Calculated properties

barium titanium oxide BaTi2O5 [C2/m, no. 12], at a pressure of 4 GPa
functional: PBEsol
calculated band gap: 1.84 eV
observed: BaTi2O5 (C2) at ambient pressure: band gap = 3.4 eV (single crystal, optical absorption edge)